- ZnSm$_2$BaO$_5$ [No. 62]: B3LYP cell volume per atom 15.1 Å^3/atom [experiment: volume = 14.64 Å³/atom (diffraction)]
- half-Heusler TiCoSb [F-43m]: optB86b-vdW longitudinal elastic wave velocity 5.78 km s⁻¹, transverse sound velocity 3.20 km s⁻¹, Debye characteristic temperature 415 K [experiment: longitudinal speed of sound = 5.691 km/s (half-Heusler, ceramic), transverse speed of sound = 3.23 km/s (half-Heusler, ceramic), Debye temperature = 417 K (half-Heusler, from elastic constants, sound velocity measurement)]
- Ag2In2GeSe6 [Cc]: r2SCANh cell volume per atom 26.8 Å^3/atom [experiment: volume = 25.76 Å³/atom (diffraction)]
- tetragonal bismuth(III) oxybromide: DFT (PBEsol) formation energy from the elements -1.18 eV per atom [experiment: formation enthalpy = -297 kJ/mol]
- caesium manganese bromide (CsMnBr$_3$) [No. 194]: vdW-DF3-opt2 formation energy from the elements -1.27 eV per atom
- wolframite-type zinc tungsten oxide: BEEF-vdW lattice constant a 4.753 Å, lattice parameter b 5.862 Å, lattice parameter c 4.968 Å, unit-cell angle β 90.90 degrees [experiment: a = 4.699, b = 5.729, c = 4.937 Å (single crystal, 293 K, single-crystal X-ray diffraction, on the paper's own axes)]
- PtTe [No. 166]: BLYP formation energy from the elements -0.34 eV per atom
- NaGe$_3$P$_3$ [No. 26]: revPBE+D3 formation energy from the elements -0.17 eV per atom
- Na3VB6O13 [P212121]: BEEF-vdW (remark: it relaxed far from the starting structure) lattice constant a 7.773 Å, lattice parameter b 10.348 Å, lattice parameter c 12.845 Å [experiment: a = 7.736, b = 10.188, c = 12.57 Å (273 K, diffraction, on the paper's own axes)]
- BiVO2(SeO3)2 [P21/c], on the r2SCAN structure: r2SCAN with independent particles and HSE06's gap, where absorption reaches 1 per μm (remark: by direct transitions alone, 0.32 eV above the indirect gap) calculated optical band gap 3.79 eV
- protonated trititanate (Ti$_3$O$_5$(OH)$_2$) [No. 12]: HSEsol calculated direct band gap 4.95 eV [experiment: Ti3O5(OH)2 (layered trititanate, C2/m): band gap = 3.65 eV (nanostructure, UV-vis diffuse reflectance)]
- CuSr$_2$O$_2$Br$_2$ [No. 139]: PBE+D3 μ$_{spin}$(Cu) 0.00 μ_B
- tetragonal barium metatitanate: DFT (PBE) calculated direct band gap 2.37 eV [experiment: smallest direct gap = 3.05 eV (tetragonal, single crystal, 298 K, from k^2 extrapolation, optical absorption edge)]
- zinc blende ZnS: SCAN C$_{33}$ 114 GPa, C$_{44}$ 50.2 GPa, C$_{66}$ 50.2 GPa [experiment: C44 = 46.13 GPa (sphalerite, 298 K)]
- K2Hg(CN)4 [Fd-3m]: MS2 bulk modulus B 17 GPa
- spinel Cr$_2$ZnSe$_4$: DFT (r2SCAN) calculated direct band gap 0.77 eV [experiment: optical gap = 1.28 eV (spinel, optical measurement)]
- Li2In2SiS6 [Cc]: hybrid DFT (HSE06) lattice constant a 12.188 Å, lattice parameter b 7.101 Å, lattice parameter c 12.159 Å, unit-cell angle β 109.95 degrees [experiment: a = 12.074, b = 7.022, c = 12.08 Å (single crystal, 296 K, single-crystal diffraction, on the paper's own axes)]
- α-selenious anhydride: DFT-LDA cell volume per atom 13.5 Å^3/atom [experiment: volume = 14.58 Å³/atom (139 K, diffraction)]
- aluminium triiodide (AlI$_3$) [No. 14]: HSEsol formation energy from the elements -0.75 eV per atom [experiment: formation enthalpy = -309 kJ/mol (298 K)]
- ZnB₁₂O₁₄(OH)₁₀ [P2₁/c]: optB88-vdW lattice constant a 11.532 Å, lattice parameter b 8.573 Å, lattice parameter c 8.695 Å, unit-cell angle β 102.68 degrees
- SnAu$_2$K$_2$S$_4$ [No. 2], on the r2SCAN+rVV10 structure: QSGW with the vertex calculated direct band gap 3.75 eV
- ZrSi2 [Cmcm]: MS2 cell volume per atom 16.6 Å^3/atom [experiment: volume = 16.71 Å³/atom (diffraction)]
- zincochromite (zinc chromite): RPBE high-frequency relative permittivity 5.87
- europium diselenide (EuSe$_2$) [No. 140]: rVV10 formation energy from the elements -1.39 eV per atom